When 2H-carborundum (uniaxial ε_[0001] = +1%, ε$_⊥$ = 0) is calculated with GW (G0W0@PBE), the calculated band gap is 3.06 eV. Experiment gives unstrained SiC (2H, P63mc) a band gap of 3.33 eV.

When orthorhombic germanium(II) oxide [No. 36] (under an applied pressure of 4 GPa) is calculated with GLLB-SC, the calculated band gap is 2.76 eV.

When hexagonal gallium(III) nitride (uniaxial ε_[11$\bar{2}$0] = +1.5%, ε$_⊥$ = 0) is calculated with HSE06@PBE, the calculated band gap is 3.07 eV. Experiment gives unstrained GaN (hexagonal, P63mc) a band gap of 3.44 eV (298 K).

When monoclinic GeO$_6$Si$_2$ [No. 5] (biaxially strained by -2.25% in the (100) plane) is calculated with GGA-PBEsol, the calculated band gap is 4.35 eV.

When tetragonal LiCs2AsBr6 [No. 123] is calculated with PBEsol+SOC, the calculated band gap is 0.00 eV.

We ran r²SCAN on tetragonal NbNiSi [No. 131] and found that its calculated band gap is 0.00 eV.

When α-gallium orthophosphate [No. 152] (biaxially strained by -2.4% in the (0001) plane) is calculated with HSE06@PBE, the calculated band gap is 6.39 eV. Measurements on unstrained GaPO4 (P3121) find a band gap of 7.1 eV.

We ran DFT-LDA on tetragonal Co$_3$Pt$_2$Si$_{10}$ [No. 139] and found that its calculated band gap is 0.00 eV.

When tetragonal Ca$_2$LaLiO$_{12}$Ti$_4$ [No. 139] (under an applied pressure of 8 GPa) is calculated with PBE+U, the calculated band gap is 2.48 eV.

We ran GGA-PBEsol on tetragonal O$_6$TeW [No. 103] (under an applied pressure of 2.5 GPa) and found that its calculated band gap is 0.35 eV.

We ran LDA (VWN) on hexagonal STeW [No. 187] (remark: doubtful: the gap is so narrow that the bands may be crossed or inverted) and found that its calculated band gap is 0.02 eV.

When KLaHfFeO6 [F-43m] is calculated with PBE+U, the calculated band gap is 0.00 eV.

We ran GW (G0W0@PBE) on tetragonal CHf$_2$O$_2$ [No. 119] (under an applied pressure of 3 GPa) and found that its calculated band gap is 1.29 eV.

When LiGaS2 [R3m] is calculated with HSE06@PBE, the calculated band gap is 1.71 eV. As measured, LiGaS2 (Pna21) has a band gap of 4.15 eV.

We ran GW (G0W0@PBE) on trigonal Al$_2$O$_6$ScY [No. 164] and found that its calculated band gap is 5.61 eV.

We ran GGA-PBEsol on tetragonal Al$_3$IrRu$_4$Ti$_2$ [No. 99] (-2.4% (001) biaxial strain, out-of-plane dimension fixed) and found that its calculated band gap is 0.00 eV.